DFT results

InIrMgLi (No. 216), spin-orbit: if heavy | the Boltzmann equation for a metal (on r²SCAN's electron-phonon coupling, with PBEsol's spin-orbit correction) | ρ_ph(300 K): 7.26 μΩ cm | phonon-limited resistivity at 300 K along the most conductive direction (r2SCAN, with any spin-orbit correction): 7.26 μΩ cm | resistivity along the most resistive direction divided by that along the least resistive (r²SCAN, any spin-orbit correction included): 1.00 | conduction-electron mean free path at 300 K calculated with r2SCAN plus any correction for spin-orbit interaction: 15.6 nm | Drude momentum relaxation time of electrons at 300 K in r2SCAN, with any spin-orbit coupling correction included: 16.7 fs | r2SCAN resistivity of a square wire of width 8 nm at 300 K, including any spin-orbit correction: 22.5 μΩ cm
TiZr3O8 (No. 121) | DD-r²SCANH with spin-orbit coupling | calculated band gap E_g: 5.64 eV
TlZr3N (No. 63) | Eliashberg theory (on r²SCAN's linear response, with PBEsol's spin-orbit correction) | γ (r2SCAN, with SOC correction if any): 8.13 mJ/(mol K²) | anisotropic Migdal–Eliashberg critical temperature T_c (r²SCAN, SOC-corrected where applicable): 0.3 K | λ: 0.40 | superconducting T_c within the isotropic approximation to Eliashberg theory: 0.3 K | defect-free London length λ_L calculated with r2SCAN, including the spin-orbit correction if any: 69 nm | r2SCAN superconducting coherence length in the clean limit, including any spin-orbit correction: 1314 nm
Ca3(BO3)P (P63/mmc) | r²SCAN+rVV10 | density: 2.69 g cm⁻³ | decomposition energy (negative if stable): -9 meV per atom | cohesive energy per atom: 5.77 eV per atom
Pb3La9C2 (No. 164) | r2SCAN meta-GGA (remark: the magnetic order is undecided) | net magnetization: 0.13 μ_B/atom
Cd3MgSe4 (No. 215) | r2SCAN meta-GGA | largest principal value of the r2SCAN BTE lattice thermal conductivity tensor at 300 K: 5.31 W/(m K)
Hf4PdC3 (P63/mmc), temperature: 300, grain: 20 | Boltzmann equation in r²SCAN+rVV10 | average frequency-normalised phonon linewidth at 300 K (Boltzmann transport, r2SCAN): 1.25 % | fractional contribution of intermode tunnelling to κ_ph at T = 300 K from the phonon Boltzmann equation in r2SCAN: 1.86 %
knebelite (FeMnSiO4) | Boltzmann equation in r²SCAN+U | relative contribution of phonon coherences to the lattice thermal conductivity at 300 K (BTE, r2SCAN+U): 14.00 % | r2SCAN+U BTE mode-averaged phonon linewidth normalized by frequency at 300 K: 3.20 %
HgSn3SbAs (P21/m) | r²SCAN+rVV10 | shear elastic modulus: 21 GPa | elastic modulus (E): 55 GPa
Al11O15N (P1) | r2SCAN meta-GGA | bulk modulus B_0: 220 GPa
TbLiS2 (No. 166), (10-17) facet | r2SCAN meta-GGA | surface energy σ: 0.51 J m⁻²
Co3Ni (Pm-3m) | r2SCAN meta-GGA | maximum local magnetic moment: 1.99 μ_B | magnetic polarization J: 1.71 T | absolute value of the spin polarization at E_F: 67 % | energy of the lowest non-ferromagnetic order relative to the ferromagnetic state: 172 meV per magnetic atom
rock-salt hafnium monocarbide | r2SCAN meta-GGA | ΔE_f: -1.10 eV per atom; vs measured: formation enthalpy -230.3 kJ/mol (B1, 298 K)
TiSrN2 (No. 129), temperature: 300 | HSE06 hybrid DFT | HSE06 κ_ph(300 K) along the crystallographic c axis from the Peierls–Boltzmann equation: 9.16 W/(m K)
Hg2BeTe3 (Cmc21) | HSE06 hybrid DFT | calculated band gap E_g: 1.22 eV
ZnMoO4 (P-1), (01-1) surface | r2SCAN meta-GGA | surface energy σ: 0.31 J m⁻²
Li2GeO3 (Cmc21) | HSE06 hybrid DFT | calculated band gap E_g: 5.71 eV; vs measured: optical gap 6.0 eV
Rb3SbSe4 (No. 62) | r²SCAN+rVV10 | bulk modulus B_0: 16 GPa
CoMnO3 (R-3) | PBEsol+DMFT at 600 K with no U on the anions, paramagnetic, at long wavelengths | long-wavelength index of refraction from dynamical mean-field theory: 2.67
GaY6Si2 (No. 71) | r2SCAN meta-GGA | cell volume per atom: 25.8 Å³ per atom
C15 Pt2Sr | r2SCAN meta-GGA | mean imaginary relative permittivity ε″ due to interband transitions in the 800–2500 nm range: 27.4 | volume-normalized absorption cross-section of a small spherical particle in water, averaged over λ = 700–1350 nm: 4.9 μm² per μm³ | volume-normalized absorption cross-section of a small spherical particle in water, averaged over λ = 400–700 nm: 21.4 μm² per μm³
Ba5B4O10F2 (No. 15) | r2SCAN meta-GGA | net magnetization: 0.00 μ_B/atom
WSrLiF8 (No. 82) | r²SCAN+U | density: 4.94 g cm⁻³ | decomposition energy (negative if stable): 11 meV per atom
SiAsSe (No. 52), (001) facet | r²SCAN+rVV10 | ionization potential: 5.90 eV